LaFe4P12 (space group Im-3), +0.5% biaxial strain in the (001) plane | MACE-MPA-0 (machine-learned potential) | volume per atom 14.2 Å^3/atom; vs expt.: unstrained LaFe4P12 (Im-3): volume 14.13 Å³/atom (diffraction)
monoclinic MnSnTa₂O₈ (space group C2/m, no. 12) | PBE | volume per atom 15.2 Å^3/atom